1. Ti3AlN4 (space group P3m1): DFT (PBEsol) a-axis length 3.200 Å, c-axis length 10.41 Å, D_calc 4.076 g/cc, average nearest-neighbor distance 1.933 Å, shortest interatomic distance 1.910 Å
2. TaSnSe4 (space group P-3m1), Nb incorporated on the Ta sublattice, 25% Nb doping: PBE+D3(BJ) a-axis length 3.583 Å, c-axis length 24.55 Å, ⟨dNN⟩ (dopant site, 6-fold coordination) 2.626 Å, atomic volume change ΔΩ/Ω0 0.140 %
3. HfNbTi2O8 (space group P422): DFT (PBEsol) a-axis length 5.008 Å, c-axis length 4.835 Å, D_calc 6.779 g/cc, average nearest-neighbor distance 1.921 Å, mean separation ⟨d⟩ between titanium and its 4 closest neighbors 1.875 Å
4. ordered W0.5Mo0.5O3 (space group P2_1/m): rev-vdW-DF2 a-axis length 3.840 Å, b lattice parameter 3.738 Å, c-axis length 14.21 Å, conventional unit cell angle β 90.30 °
5. tetragonal WSi2 (space group I4/mmm): DFT (PBE) a-axis length 3.231 Å, c-axis length 7.878 Å, D_calc 9.691 g/cc, average nearest-neighbor distance 2.616 Å, shortest interatomic distance 2.609 Å; vs experimental value: a = 3.21 Å (MoSi2 type), density 9.87 g/cm³ (tetragonal, theoretical density)
6. Pt2Al3 (space group P-3m1), Cd substituting for Al (6-fold site), 1 in 18: DFT (PBE) a-axis length 4.263 Å, c-axis length 5.260 Å, ⟨dNN⟩ (dopant site, 6-fold coordination) 2.728 Å, atomic volume change ΔΩ/Ω0 1.687 %
7. ordered In0.5Al0.5P0.25Sb0.75 (space group P3m1), Cd incorporated on the Al sublattice (next to 4 Sb), 25% Cd doping: DFT (PBEsol) a-axis length 4.342 Å, c-axis length 14.63 Å, ⟨dNN⟩ (dopant site, 4-fold coordination) 2.778 Å, atomic volume change ΔΩ/Ω0 1.216 %
8. CrPtSe4, sheet: DFT (PBE) a-axis length 3.562 Å, average nearest-neighbor distance 2.515 Å, distance between the outermost atomic planes 2.913 Å, mean separation ⟨d⟩ between chromium and its 6 closest neighbors 2.517 Å, mean separation ⟨d⟩ between platinum and its 6 closest neighbors 2.526 Å
9. ordered Ge0.75Si0.25 (space group R3m), Sb incorporated on the Si sublattice, 1 out of 7: DFT (PBEsol) a-axis length 4.016 Å, c-axis length 19.62 Å, ⟨dNN⟩ (dopant site, 4-fold coordination) 2.652 Å, atomic volume change ΔΩ/Ω0 3.003 %
10. ordered AlIn0.5Ga0.5O3 (space group P-3m1): DFT-LDA a-axis length 3.139 Å, c-axis length 11.73 Å, D_calc 5.549 g/cc, average nearest-neighbor distance 1.900 Å, shortest interatomic distance 1.812 Å
11. VCr2SeSTe4, 2D sheet: DFT (PBEsol) (remark: doubtful) a-axis length 3.380 Å, b lattice parameter 18.05 Å, distance between the outermost atomic planes 3.781 Å
12. HfSTe (space group P3m1), I incorporated on the S sublattice, 1 out of 9: r2SCAN+D3(BJ) a-axis length 3.802 Å, c-axis length 6.545 Å, ⟨dNN⟩ (dopant site, 3-fold coordination) 2.956 Å, atomic volume change ΔΩ/Ω0 3.566 %
13. LuBi2O4Cl (space group P4/mmm): DFT (PBE) a-axis length 3.855 Å, c-axis length 9.040 Å; vs experimental value: a = 3.823, c = 8.856 Å (powder X-ray diffraction)
14. MoRu (space group P-6m2), Nb incorporated on the Mo sublattice, 1 out of 18: r2SCAN meta-GGA a-axis length 2.757 Å, c-axis length 4.433 Å, ⟨dNN⟩ (dopant site, 12-fold coordination) 2.770 Å, atomic volume change ΔΩ/Ω0 0.427 %
15. SnGe2C (space group R3m): DFT (PBEsol) a-axis length 3.770 Å, c-axis length 18.75 Å
16. In2GaAsSb2 (space group Pmn2_1): DFT (PBEsol) a-axis length 4.405 Å, b lattice parameter 13.24 Å, c-axis length 6.240 Å